First-principles data

two-atom system of uncharged Sb and Lu in free space, lowest electronic state found, head-on collision, vs. center-of-mass energy
functional: scalar-relativistic Hartree-Fock
remark: not checked against measurements
distance of closest approach at 1 eV: 2.284 Å
distance of closest approach at 3 eV: 2.128 Å
distance of closest approach at 10 eV: 1.864 Å
distance of closest approach at 30 eV: 1.572 Å
distance of closest approach at 100 eV: 1.256 Å
distance of closest approach at 300 eV: 0.985 Å

pristine (110) facet of W, ordered monolayer of the thiol C12H23F3S (R-SH → RS* + ½ H2, R = 12,12,12-trifluorododecyl), coverage 4.04 molecules nm⁻², 2 per surface cell
functional: optB88-vdW on rev-vdW-DF2 geometries
remark: not checked against measurements
ΔE$_{rxn}$ per molecule (vs uncoated surface + gas, negative if favourable): -3.70 eV

neutral Ir atom interacting with a second neutral Ir atom in vacuum, lowest-energy electronic solution found, interaction potential in units of the bare nucleus–nucleus Coulomb energy
functional: scalar-relativistic r2SCAN
remark: not checked against measurements
screening function χ at an internuclear separation of 0.45 Å: 0.0410
screening function χ at an internuclear separation of 0.5 Å: 0.0318
screening function χ at an internuclear separation of 0.6 Å: 0.0194
screening function χ at an internuclear separation of 0.7 Å: 0.0125
screening function χ at an internuclear separation of 0.8 Å: 0.00818
screening function χ at an internuclear separation of 0.9 Å: 0.00541

LuPd$_{2}$Sn (#225), r2SCAN-optimized geometry
functional: r2SCAN + spin-orbit coupling
ballistic-limit conductance per cross-sectional area, current crossing the (001) plane: 0.514 ×10¹⁵ S/m²
ballistic-limit conductance per cross-sectional area, current crossing the (110) plane: 0.544 ×10¹⁵ S/m²
ballistic-limit conductance per cross-sectional area, current crossing the (111) plane: 0.556 ×10¹⁵ S/m²

4H-CSi, N–H complex (N$_\text{C}$–H$_\text{i}$), 4H polytype, charge +1, spin 1/2, on the quasi-cubic site of C, about Cs symmetry, nucleus: Si with 4 C at 1.88 to 1.91 Å and 1 H at 2.00 Å, 2.0 Å from the atom with the most spin
functional: DD-PBE0 on HSE06 geometries
remark: this charge is never the stable one
spin-up minus spin-down electron count in the atom's Voronoi cell: 0.013 electrons

a-In–Ga–Zn–O with cation ratio In:Ga:Zn = 5:1:6, In atom (neighbours O at 2.08, 2.10, 2.12, 2.17 and 2.18 Å; nearest metal In at 3.09 Å; 4.69 Å from the defect) at an O vacancy (charge +1; the missing O was bonded to 4 Zn; nearest metals Zn at 1.8 Å, Zn at 1.8 Å, Zn at 1.9 Å, Zn at 2.1 Å and Ga at 3.4 Å)
functional: HSE06 on r2SCAN geometries
remark: a learned potential made the glass; it may ionize in a larger cell; this form is never the stable one in HSE06
integrated s spin density within the atom's PAW sphere: 0.004 electrons
p component of the local spin magnetization in the PAW sphere: 0.003 electrons
local d spin magnetization in the PAW sphere: 0.001 electrons

Si(100)-(2×1), with one NH2 and one H on each dimer, and every NH2 on the same side of the row, band of the antisymmetric N-H stretch of NH2 bonded to Si (the lower in wavenumber of 2 such; one mode per cell) at the reacting site after the step N-H* + MoO2Cl2 → N-MoO2Cl* + HCl, 1.2 nm² cell
functional: r2SCAN+rVV10
remark: the product may have lower forms
vibrational frequency in the harmonic approximation: 3544 1/cm
anharmonic vibrational frequency in the Morse approximation: 3385 1/cm
harmonic frequency of the deuterated isotopologue (D replacing H): 2610 1/cm

gaseous Cl5Sb in the saturated vapor over solid Sb2Cl10 (SMILES [Cl][Sb-]1([Cl])([Cl])([Cl])[Cl+][Sb-]([Cl])([Cl])([Cl])([Cl])[Cl+]1), molecular crystal, space group P21/c, 4 formula units per primitive cell
functional: rev-vdW-DF2
remark: this method missed its lab check on differences between like compounds; melting and decomposition are ignored; this functional's sublimation energies depend on the pseudopotentials
mole fraction in the saturated vapor at a total pressure of 1 Torr: 1

gaseous SnHF2, name: difluorohydridotin
functional: CCSD(T)//ωB97X-D3(BJ)
remark: not checked against measurements
VIE: 9.98 eV
IE_ad: 8.91 eV
VEA: 2.50 eV
adiabatic EA: 3.03 eV
VDE of the anion: 3.41 eV

Cl segregated at the Σ5 (210)[001] symmetric tilt grain boundary in fcc Cu, one impurity atom per 0.86 nm²
functional: r2SCAN
remark: only its sign was checked against measurements
Rice-Wang ΔW$_{sep}$ per solute, no solute migration to a better surface site after cleavage (< 0 embrittling): -2.92 eV
ΔW$_{sep}$ per unit area, no solute redistribution after cleavage: -0.55 J/m²

amorphous In-Zn oxide (In:Zn = 1:3), Zn atom (bonded to 4 O; 3.84 Å from the defect) at an O vacancy (charge 0; the missing O was bonded to 2 In and 2 Zn; nearest metals Zn at 1.6 Å, In at 2.0 Å, Zn at 2.2 Å, In at 2.6 Å and Zn at 2.7 Å)
functional: r2SCAN
remark: such values missed their lab check; a learned potential made the glass; it may ionize in a larger cell
⁶⁷Zn NMR quadrupolar coupling parameter C_Q: 15.0 MHz
η$_{Q}$: 0.42

SiCl$_{4}$ adsorbed on the clean α-MoO$_{3}$(010) surface, associative (non-dissociative) adsorption at 0.77 nm⁻²
functional: r2SCAN+rVV10
deformation energy of the surface: 0.01 eV
adsorbate distortion energy: 0.00 eV
interaction energy of the deformed adsorbate and surface: -0.35 eV
non-local van der Waals contribution to the adsorption energy: -0.26 eV
change in zero-point vibrational energy on adsorption: 0.01 eV
highest adsorbate harmonic frequency: 612 1/cm

CNH$_{2}$(ads) → CNH(ads) + H(ads) on the Mo(110) surface
functional: RPBE//rev-vdW-DF2
transition-state energy relative to the adsorbed reactant: 1.20 eV

TiAl (P4/mmm), slip by 1/2[1-10] on (111), under 2% tensile biaxial strain in the plane
functional: LDA on r2SCAN geometries
remark: not checked against measurements
γ$_{usf}$ with in-plane atomic positions held fixed and relaxation along the plane normal: 969 mJ/m²

amorphous HfF$_{4}$, top Hf atom (originally bonded to 6 F) carrying 1 H (the surface has 1 F fewer), 1.39 nm^2 surface supercell
functional: r2SCAN+rVV10
remark: one site of one small amorphous model
Bader charge on Hf: 2.75 e
outward shift of the Hf atom: 0.01 Å
minimum Hf-surface bond length: 2.05 Å
remaining back-bond count of the Hf atom to the surface: 4

gas-phase reaction Si(nPr)(OMe)3 → Si(nPr)(OMe)2 + OMe
functional: ωB97M(2)//PBE0-D3(BJ)
remark: not checked against measurements
bond dissociation enthalpy (BDE) at 298 K: 511.5 kJ mol⁻¹

Li2CdPb (F-43m)
functional: r2SCAN
remark: the lattice has imaginary phonons at 295 K in one or more functionals
unit-cell parameter a: 6.918 Å
experiment: a = 6.837 Å (diffraction)

BPSG dielectric containing three boron and two phosphorus atoms per 14 silicon atoms (represented by Si$_{28}$B$_{6}$P$_{4}$O$_{75}$), one Ar atom, one cell's bottleneck, 5 Si/1 B/1 P/7 O ring, center 2.04 Å from nearest pristine-glass atom, min. contact 2.60 Å (Ar–O)
functional: r2SCAN+rVV10
remark: not checked against measurements; the glass is a bond-switching model
energy barrier for permeation from the gas phase to the highest saddle point on the most favourable path through the glass: 0.98 eV
E$_{TS}$ − E$_{min}$ for diffusion (TS: highest point of the easiest path through the glass, min: lowest-energy site): 1.17 eV
ZPVE contribution to the permeation energy barrier: 0.03 eV

a-SiO$_{2}$ with OH:Si = 1:6 (Si$_{36}$O$_{75}$H$_{6}$ cell), reaction Si-OH + HCl → Si-Cl + H2O of one molecule with one Si-OH bond, for a representative 1.62 Å bond between the Si under attack (bound to 4 O) and the leaving-group O (bound to 1 H and 1 Si, bond angle 122°)
functional: rev-vdW-DF2 on r2SCAN+rVV10 geometries
remark: the same calculation in r2SCAN+rVV10 missed its lab check on reaction energies; the glass is a bond-switching model
net reaction energy (zero at infinitely separated molecule and glass, byproduct evolved as free gas, exothermic negative): 0.34 eV

GaInO$_{4}$Zn (#160), H interstitial (H$_\text{i}$), best-case growth conditions for incorporation, μ_H = -0.71 eV with the elemental standard state as zero
functional: r2SCAN with HSE06 band edges + a hydrogenic model with r2SCAN's band mass
remark: a lower state may be missing; not checked against measurements
defect formation energy at the valence band maximum (q = 0): 1.38 eV

the gas-phase dissociative electron attachment e⁻ + RuHCl → RuCl⁻ + H
functional: r2SCAN-D4//ωB97X-D3(BJ)
remark: not checked against measurements; a ground state's spin is unsure
thermodynamic energy threshold E$_{thr}$ at 0 K: 1.06 eV

Al$_{7}$InN$_{8}$ (#8), Au substituting for Al (AuAl), ordered alloy, Wyckoff position 4b, coordinated by 4 N at an average distance of 1.90 Å
functional: HSE06
PL FWHM (300 K, hole capture, initial charge -2): 0.48 eV

Si$_{3}$Ge:C (P-4m2, [C] = 7.5×10²⁰ cm⁻³, 2.08% of Si sites), ordered alloy, periodic array of neutral dopants, site beside 4 Si, at the undoped r2SCAN lattice, site symmetry -42m, no spin-orbit coupling
functional: LAK on r2SCAN geometries
remark: the same calculation in HSE06 missed its lab check; another form is close in energy, and other methods may prefer it
calculated doping-induced band gap change between the host-like band edges: -0.014 eV

cubic O$_{3}$Y$_{2}$ (#206), Zr substituting for Y (ZrY), global-minimum configuration found for each charge state
functional: r2SCAN
remark: not checked against measurements
lowest eigenvalue of the elastic dipole tensor in charge state +1, with the Fermi level at the VBM (positive for lattice expansion): -7.6 eV
elastic dipole P$_{mid}$ (intermediate eigenvalue, positive for outward expansion of the crystal), charge +1, E$_{F}$ = VBM: -6.8 eV
largest principal value of the elastic dipole tensor in charge state +1 with the Fermi level at the VBM (positive for lattice expansion): -5.5 eV